First-principles data

Ca2AuGa [Fm-3m], neutral Ga interstitial, 32-atom cell by N12 => density of states within about 0.4 eV of the Fermi level 0.569 states/eV per atom
LaC8 [P6/mmm], (10-11) surface, 6.3 Å film by HSE06 (remark: doubtful: it includes the strain energy of another functional's geometry) => surface energy 1.41 J/m²
Ba3Pd2Cu2 [C2/m], (010) surface, 10.9 Å film by HISS => density of states within about 0.2 eV of the Fermi level 0.431 states/eV per atom
beta-Mg₂Si, (311) surface plane, thickness t = 22.9 Å by HSE12s (remark: doubtful: it includes the strain energy of another functional's geometry) => surface energy 1.24 J/m²
Na₂LiCa₆N₃Se₃ [C2/m] by PBEsol (remark: doubtful: it relaxed to a cell whose proportions differ from the given one's by over 8%) => hole mass (harmonic mean over directions) 0.395 m_e, energy of mixing from LiCa2NSe and NaCa2NSe in the P4/mmm structure -1.144 meV/atom
Sr2Pd4Ge3Si [P-4m2], Cu substituting for Pd (site 3 of 3), 1 in 16 by HSE06 (remark: doubtful: it includes the strain energy of another functional's geometry) => substitution energy 1.11 eV
LaLuO₃ [C2/m] by r2SCAN => formation energy -3.69 eV per atom
MoZnInF₆ [P312], neutral interstitial Cu atom (Cuᵢ), periodic cell with 27 atoms by PBEsol+DMFT => largest lasting moment of a d shell in the paramagnet 2.877 μB, largest instantaneous moment of a d shell 2.968 μB
Na4BaAs2 [R-3m] by PET-OMAD-S+D3(BJ) (machine-learned potential) (remark: without LO-TO splitting) => highest zone-center phonon 230 cm⁻¹
InCuGa₂O₄ [C2/m], neutral missing In atom (v(In)), 32-atom cell, chemical potentials of the pure elements by r2SCAN => formation energy 0.36 eV
PbCd₂Se₃ [C2/c], (010) surface plane, thickness t = 6.2 Å by HSE12 => calculated smallest direct gap 1.275 eV
Ti₂Ni [Fmmm] by PBEsol (remark: doubtful: it relaxed to a cell whose proportions differ from the given one's by over 8%) => volume 14.1 Å³ per atom; vs measured: Ti2Ni (Fd-3m): volume 14.94 Å³/atom (diffraction)